When rhombohedral bismuth (space group R-3m) is calculated with HSE06+D3, Reuss's bound, as under hydrostatic pressure, the bulk modulus K is 45 GPa. Measurements on Bi (R-3m) find a bulk modulus of 31 GPa (polycrystal).

When alpha-tin is calculated with r²SCAN+D3, the bulk modulus K is 44 GPa. As measured, Sn (Fd-3m) has a bulk modulus of 43 GPa (diamond cubic (alpha)).

We ran LAK on AlB2-type scandium diboride and found that its bulk modulus K is 200 GPa. In experiments on it, the bulk modulus is 196 GPa (powder, high-pressure X-ray diffraction).

When cyanospinel potassium tetracyanocadmate is calculated with BLYP, the bulk modulus K is 13 GPa.

We ran DFT-LDA on EuO (europium monoxide) (space group Fm-3m) and found that its bulk modulus K is 128 GPa. Measurements on it find a bulk modulus of 92 GPa (single crystal, 78 K, adiabatic).

We ran PBEsol, Reuss's bound, as under hydrostatic pressure on MnSiO₃ (manganese metasilicate) (space group P2₁/c) and found that its bulk modulus K is 67 GPa. When it is measured, the bulk modulus is 102 GPa (clinopyroxene P21/c).

We ran PBEsol, Reuss's bound, as under hydrostatic pressure on CuSe₃Br (space group Pmna) and found that its bulk modulus K is 14 GPa.

We ran revPBE+D3 on InNbO₄ (indium niobate) (space group P2/c) and found that its bulk modulus K is 164 GPa. Experimentally, it has a bulk modulus of 179 GPa (wolframite).

We ran vdW-DF3-opt2 on pyrite cobalt disulfide and found that its bulk modulus K is 121 GPa. When it is measured, the bulk modulus is 94 GPa (X-ray diffraction in a diamond anvil cell).

When PbAlO(BO₃) (space group Pnma) is calculated with BEEF-vdW, Reuss's bound, as under hydrostatic pressure, the bulk modulus K is 56 GPa.

We ran PBE+D3 on chalcopyrite cadmium tin arsenide and found that its bulk modulus K is 53 GPa.

When sphene (calcium titanium silicate) (space group C2/c) is calculated with PBE+D3, the bulk modulus K is 128 GPa. As measured, it has a bulk modulus of 131.4 GPa (titanite A2/a, isothermal, high-pressure A2/a phase, fit to data above 3.6 GPa, K' fixed at 4, high-pressure X-ray diffraction).

When hexagonal hafnium diboride is calculated with r²SCANh, the bulk modulus K is 261 GPa. In the lab, it shows a bulk modulus of 210 GPa (298 K, derived from measured Young's and shear moduli; common value for TiB2, ZrB2 and HfB2).

We ran B3LYP on zinc-blende BP (space group F-43m) and found that its bulk modulus K is 162 GPa. Experimentally, it has a bulk modulus of 173 GPa (zinc blende, elastic measurements).

We ran PBE0, Reuss's bound, as under hydrostatic pressure on Bi₂MnTe₄ (manganese bismuth telluride) (space group R-3m) and found that its bulk modulus K is 12 GPa.

We ran HSE06+D3 on half-Heusler ZrCoSb (space group F-43m) and found that its bulk modulus K is 171 GPa. Experiment gives ZrCoSb (F-43m) a bulk modulus of 135 GPa.

We ran revPBE+D3 on ZB indium arsenide and found that its bulk modulus K is 55 GPa. As measured, InAs (F-43m) has a bulk modulus of 58 GPa (300 K).

We ran HSEsol on orthorhombic cesium lead bromide and found that its bulk modulus K is 19 GPa. Measurements on it find a bulk modulus of 15 GPa (orange 3D perovskite, single crystal, high-pressure single-crystal XRD).

When D88 pentatitanium trisilicide is calculated with GGA-PBEsol, the bulk modulus K is 150 GPa. Experiment gives Ti5Si3 (P63/mcm) a bulk modulus of 140 GPa (single crystal, Hill average of elastic constants measured by resonance).

When silicon-I is calculated with r²SCAN+D3, the bulk modulus K is 98 GPa. As measured, it has a bulk modulus of 99.2 GPa.

We ran r²SCAN on rhombohedral boron carbide and found that its bulk modulus K is 234 GPa. In the lab, it shows a bulk modulus of 234.9 GPa (ceramic, 298 K, ultrasonic).

We ran BLYP on cubic boron arsenide and found that its bulk modulus K is 117 GPa. In experiments on it, the bulk modulus is 148 GPa (zinc blende).

We ran GGA-PBEsol on rock-salt lithium iodide and found that its bulk modulus K is 23 GPa. When it is measured, the bulk modulus is 18.8 GPa (NaCl type, mean cation polyhedral modulus, equals crystal's by symmetry).

When chalcopyrite copper gallium telluride is calculated with B3LYP, the bulk modulus K is 44 GPa. In experiments on CuGaTe2 (I-42d), the bulk modulus is 44 GPa (chalcopyrite).

When Cr₃Si (trichromium silicide) (space group Pm-3n) is calculated with optB88-vdW, the bulk modulus K is 246 GPa.

When KPb₂Cl₅ (potassium lead chloride) (space group P2₁/c) is calculated with BLYP, Reuss's bound, as under hydrostatic pressure, the bulk modulus K is 7 GPa.

When half-Heusler ErPdBi is calculated with GGA-PBE, the bulk modulus K is 81 GPa.

When huntite-type YAB is calculated with revPBE, Reuss's bound, as under hydrostatic pressure, the bulk modulus K is 168 GPa.

When ReB₄ (rhenium tetraboride) (space group P6₃/mmc) is calculated with PET-MAD, Reuss's bound at 300 K, on a structure that the potential relaxed and DFT didn't, the bulk modulus K is 252 GPa.

We ran revTPSS on titanite-type CaSi₂O₅ (space group C2/c) and found that its bulk modulus K is 169 GPa. When it is measured, the bulk modulus is 178.2 GPa (titanite structure, A2/a, isothermal, high-pressure phase, K' fixed at 4, high-pressure X-ray diffraction).

When eitelite Na₂Mg(CO₃)₂ is calculated with optB88-vdW, the bulk modulus K is 74 GPa. In the lab, it shows a bulk modulus of 68.6 GPa (single crystal, synchrotron single-crystal XRD in a diamond-anvil cell).

We ran PBE, Reuss's bound, as under hydrostatic pressure on Ca₂N (dicalcium nitride) (space group R-3m) and found that its bulk modulus K is 32 GPa. Measurements on Ca2N (R-3m) find a bulk modulus of 45 GPa (synchrotron powder XRD in a diamond-anvil cell at room temperature).